Simulation summary

compound, symmetry, case, functional, remark, result, expt.
MnRu2Ge, "Fm-3m, cubic", -, vdW-DF3-opt2, -, length of lattice vector a 5.963 Å, a = 5.985 Å (powder)
tetragonal thallium monoselenide, -, -, HSEsol, -, formation energy from the elements -0.33 eV per atom, formation enthalpy -61.3 kJ/mol (298 K)
Bi2Mg2Ca, "P-3m1, trigonal", -, "r2SCAN, corrected for spin-orbit coupling", -, formation energy from the elements -0.67 eV per atom, -
Mg2Si, Fm-3m, -, r2SCANh, -, length of lattice vector a 6.330 Å, a = 6.351 Å
wolframite-type iron tungstate, -, -, r²SCAN, -, calculated Eg (direct) 0.58 eV, -
rhombohedral lanthanum aluminate, -, -, LDA, -, length of lattice vector a 5.302 Å; cell length c 12.935 Å, "a = 3.79 Å (rhombohedrally distorted perovskite, pseudo-cubic cell)"
potassium titanyl arsenate (KTiO(AsO4)), "Pna2_1, orthorhombic", -, PBE+D3, "of the electrons alone, at long wavelengths", n 1.95; double refraction 0.130, size of the birefringence 0.0863 (at 1064 nm)
Nb4Ba5O15, "P-3m1, trigonal", single point on the r2SCAN geometry, evGW0, -, calculated bandgap 4.75 eV, band gap 3.8 eV